Computed values

| Crystal | Space group | System | experiment | Theory | Remark | Result |
|---|---|---|---|---|---|---|
| W | - | - | shear modulus 161 GPa (polycrystal, 293 K), Young's modulus 410 GPa (wire), C11 512.6 GPa (single crystal, 293 K, ultrasonic), C12 205.8 GPa (single crystal, 293 K, ultrasonic), C44 153 GPa (single crystal) | HSE06 | - | D(E) averaged from about 0.4 eV below to about 0.4 eV above E_F 0.330 states/eV per atom; arithmetic mean of the Voigt and Reuss shear moduli 171.5 GPa; Young's modulus (Voigt–Reuss–Hill average) 438.8 GPa; elastic modulus C11 580.0 GPa; elastic modulus C12 207.5 GPa; elastic modulus C44 162.2 GPa |
| Hg₂SeS | P4̄m2 | 3:3 superlattice | - | PBEsol | - | arithmetic mean of the Voigt and Reuss shear moduli 14.86 GPa; Young's modulus (Voigt–Reuss–Hill average) 40.92 GPa; Poisson's ratio ν_H in the Hill approximation 0.377; polycrystalline P-wave velocity 3.105 km/s; polycrystalline shear wave velocity 1.379 km/s; Debye temperature from elastic constants 154.0 K |
| In₂SeSH₂ | Pm | 2:2 superlattice | - | MS0 | - | effective mass of electrons 0.31 mₑ |
| InHfN₂ | P4/nmm | 4:4 superlattice | - | AM05 | - | calculated E_gap 0.00 eV |
| Ta2Pd | P4/nmm | - | - | PET-OMat-S (machine-learned potential) | - | ΔE_f -0.26 eV per atom |
| Zr₄TeSe | C2/m | - | - | SevenNet-0 (machine-learned potential) | - | arithmetic mean of the Voigt and Reuss shear moduli 28.73 GPa; Young's modulus (Voigt–Reuss–Hill average) 78.59 GPa; highest Gamma-point phonon wavenumber of the calculated cell 219.6 cm-1; Poisson's ratio ν_H in the Hill approximation 0.368; polycrystalline P-wave velocity 4.503 km/s; polycrystalline shear wave velocity 2.059 km/s |
| Cr2Rh | Fd-3m | - | - | PET-OMat-S (machine-learned potential) | - | polycrystalline P-wave velocity 6.347 km/s; polycrystalline shear wave velocity 3.418 km/s; Debye temperature from elastic constants 490.8 K |
| PdVTa | P4mm | 1:1 superlattice | - | PBEsol | - | D(E) averaged from about 0.4 eV below to about 0.4 eV above E_F 0.928 states/eV per atom |
| TiMnV4Mo2 | Pmmm | 1 + 1 superlattice | - | r2SCAN | - | calculated E_gap 0.00 eV |
| Sr2AuBi | Fm-3m | - | - | LDA | doubtful: it includes the strain energy of another functional's geometry | ΔE_f -0.86 eV per atom |
| Ni₃GeTe₂ | - | 2D form, two monolayers in the same orientation, tellurium above germanium | - | MS-B86bl | - | workfunction 4.15 eV |
| Pt₆FeCr | P4/mmm | 1:1 superlattice | - | WC | doubtful: it includes the strain energy of another functional's geometry | ΔE_f -0.22 eV per atom |
| B2 GaCo | - | - | volume 11.92 Å³/atom (diffraction) | LDA | - | volume 11.1 Å3/atom |
| ZnNiPdHf | F4̄3m | - | - | WC | - | D(E) averaged from about 0.4 eV below to about 0.4 eV above E_F 0.625 states/eV per atom |
| La2FeRuGe2 | P-4m2 | 1 + 1 superlattice | - | r2SCAN | - | volume 21.5 Å3/atom |
| WZr₂SiGe | P2/m | 4:4 superlattice | - | MGGAC | - | D(E) averaged from about 0.4 eV below to about 0.4 eV above E_F 0.321 states/eV per atom |
| NbRuO4 | Cmmm | 1 + 1 superlattice | - | vdW-DF-cx | - | calculated E_gap 0.00 eV |
| HfTaTe2Se2 | Cm | - | - | HSE06 | - | calculated E_gap 0.00 eV |
| Pt₂NdGe₂ | I4/mmm | - | - | LDA | - | D(E) averaged from about 0.4 eV below to about 0.4 eV above E_F 2.355 states/eV per atom; spin polarization P close to the Fermi level 70.27 %; largest atomic spin magnetic moment 3.278 μB |
| TaMoCu3Ni3 | P-6m2 | 1 + 1 superlattice | - | MACE-MPA-0 (machine-learned potential) | - | bulk modulus B_0 176 GPa |
| Al₃SbTe₂ | I4/mmm | - | - | PET-OMAD-S (machine-learned potential) | - | volume 23.6 Å3/atom |
| Ti2CuZn3 | R-3m | - | - | r2SCAN | - | magnetic moment 0.44 Bohr magnetons per atom |
| CoRhPtW | Pma2 | 2:2 superlattice | - | SevenNet-0 (machine-learned potential) | - | volume 14.1 Å3/atom |
| In₄RhCo | Pmmm | 2:2 superlattice | - | PBEsol | - | volume 19.9 Å3/atom |